Computed values

MgNi4MnO7 in No. 12 | HSE06 | calculated direct band gap: 2.95 eV | theoretical density: 5.70 g cm⁻³
NH4CuF3 (ammonium copper trifluoride) in No. 43 | HSE06 | calculated direct band gap: 4.41 eV
Ca4ScAsS4 in No. 129 | HSE06 | calculated direct band gap: 0.11 eV
ZnAl2SiO6 in Cmcm | r²SCAN | calculated direct band gap: 4.55 eV
Sr2CoPdO4 in No. 10 | r²SCAN+U | calculated direct band gap: 0.19 eV
GdRuO4 in No. 7 | HSE06 | calculated direct band gap: 2.27 eV | bandgap calculated with spin–orbit coupling (SOC): 2.14 eV
ordered CuI0.75Br0.25 in No. 8 | HSE06 | calculated direct band gap: 1.67 eV
full-Heusler Fe2TiGe in No. 225 | HSE06 | calculated direct band gap: 1.79 eV
CuSiO3 (copper metasilicate) in No. 51 | HSE06 | calculated direct band gap: 4.57 eV | theoretical density: 3.65 g cm⁻³ | E_hull (compound itself excluded from the hull): 12 meV per atom; vs lab value: CuSiO3 (dehydrated dioptase, R-3): band gap = 3.52 eV (powder, 300 K, UV-VIS reflectance)
Si2O3Se in No. 46 | HSE06 | calculated direct band gap: 5.20 eV
CoRh2Se4 in No. 227 | HSE06 | calculated direct band gap: 1.29 eV
S (sulfur) in No. 58 | HSE06+D3 | calculated direct band gap: 3.29 eV | theoretical density: 2.14 g cm⁻³ | E_hull (compound itself excluded from the hull): 12 meV per atom; vs lab value: density = 2.04 g/cm³ (cyclododecasulfur (S12), orthorhombic, single crystal)
Fe2O(PO4) in C2/c | HSE06 | calculated direct band gap: 0.97 eV | theoretical density: 4.13 g cm⁻³ | E_hull (compound itself excluded from the hull): -6 meV per atom; vs lab value: Fe2O(PO4) (Pnma): density = 4.18 g/cm³ (single crystal, direct density measurement)
Cs4SrCdTe4 in No. 23 | HSE06 | calculated direct band gap: 2.98 eV
CuNb2F12 in No. 2 | r²SCAN+U | calculated direct band gap: 3.11 eV
K4FeTe3 in No. 1 | HSE06 | calculated direct band gap: 2.13 eV | theoretical density: 3.18 g cm⁻³